At the LDA level, the (110) L10 PtZn surface (P4/mmm) (10.2 Å thick layer) shows a computed band gap of 0.00 eV. Experimentally, GaTe0.5Se0.5 (alloy, monoclinic, C2/m) has a band gap of 1.8 eV (nanostructure, photoluminescence). At the HSE06@PBE level, a 2D slab of ordered GaTe0.5Se0.5 (P3m1) (number of layers: 2) shows a computed band gap of 1.62 eV. As measured, bulk ZnS (2H, P63mc) has a band gap of 3.91 eV (2 K, gap at Gamma). According to HSE06, the (10-10) hexagonal ZnS surface (6.5 Å thick layer) has a computed band gap of 3.68 eV. According to PBEsol, the (0001) Hf3Sb surface (P6_3/mmc) (7.7 Å thick layer) has a computed band gap of 0.00 eV. As measured, W0.5Mo0.5Se2 (monolayer, P63/mmc) has an optical gap of 1.65 eV (monolayer, 12 K, photoluminescence). At the HSE06@PBE level, a 2D slab of ordered W0.5Mo0.5Se2 (Pmma) (1-layer) shows a computed band gap of 1.96 eV. Measurements on bulk Na2PdC2 (P-3m1) find a smallest direct gap of 2.09 eV (powder, diffuse reflectance). According to HSE06@PBE, the (11-20) Na2PdC2 surface (P-3m1) (6.7 Å thick layer) has a computed band gap of 1.58 eV. Measurements on bulk TeO3 (R-3c) find a band gap of 3.1 eV (reanalysis of a published diffuse reflectance spectrum). According to RPBE, the (100) TeO3 surface (Pnma) (5.3 Å thick layer) has a computed band gap of 0.66 eV. According to HSE06, a 2D slab of PtTeSe has a computed band gap of 1.53 eV. At the GW (G₀W₀@PBE) level, ordered Al0.75Ga0.25P (P-43m) shows a computed band gap of 2.23 eV. According to PBE, Sn2Si3Ge5C10 (C2) has a computed band gap of 1.25 eV. At the PBEsol level, SnGeSi6O16 (C2) shows a computed band gap of 3.95 eV. At the PBE0@PBE level, Ga2Al2NAsP2 (Cm) shows a computed band gap of 2.33 eV. Experiment gives CdSe (F-43m) a band gap of 1.67 eV (zincblende). At the LDA (VWN) level, zinc-blende CdSe (F-43m) shows a computed band gap of 0.32 eV. According to PBE+rVV10L, HfSn2S2Se4 (Cm) has a computed band gap of 0.30 eV. According to r2SCAN+rVV10, CsRbK2Nb4O12 (I4/mmm) has a computed band gap of 1.87 eV. Experimentally, SnSe2 (P-3m1) has a band gap of 1.0 eV (n-type). According to PBE+D3(BJ), a 2D slab of 1T-SnSe2 (number of layers: 2) has a computed band gap of 0.64 eV. Measurements on AlN (wurtzite, P63mc) find a band gap of 6.2 eV (300 K, direct). At the LDA level, AlN (Fm-3m) shows a computed band gap of 4.62 eV. According to revTPSS, Mn2InB2 (Cmmm) has a computed band gap of 0.00 eV. At the PBE0@PBE level, a 2D slab of ordered SnSe0.5S1.5 shows a computed band gap of 2.66 eV. At the LDA level, NbWN2Cl2 (Cm) shows a computed band gap of 0.00 eV. At the PBEsol level, the (010) surface of Pt3Au2Ag (Amm2) (8.3 Å film) shows a computed band gap of 0.00 eV. At the HSE06 level, ScInO3 (R32) shows a computed band gap of 4.34 eV. At the LAK level, Pd6NiPtGe4Si4 (Cm) shows a computed band gap of 0.00 eV. At the PBE level, Ge3Sn2SiN8 (Pm) shows a computed band gap of 1.24 eV. At the PBEsol0 level, B2NP (P3m1) shows a computed band gap of 1.82 eV. According to PBEsol, ordered NiSn0.25Si0.75 (Pmm2) has a computed band gap of 0.00 eV. According to LDA, a slab model of the (110) surface of RuAl (thickness ≈ 12 Å, Ti substituted for the outermost Al) has a computed band gap of 0.00 eV. At the HSEsol level, the (10-10) surface of SnC (P63mc) (9.2 Å film, hydrogen-capped) shows a computed band gap of 2.71 eV. According to HSE06@PBE, KNbO3 (R-3) has a computed band gap of 5.98 eV. At the PBE level, the (100) La4BiSb surface (I4mm) (7.0 Å thick layer) shows a computed band gap of 0.00 eV. At the HSE06@PBE level, the (100) Cs2PdI6 surface (I4/mmm) (13.3 Å thick layer) shows a computed band gap of 1.32 eV. Experimentally, bulk CdTe (F-43m) has a band gap of 1.5 eV (bulk). At the GLLB-SC level, the (110) surface of zinc-blende CdTe (F-43m) (11.5 Å film) shows a computed band gap of 2.34 eV.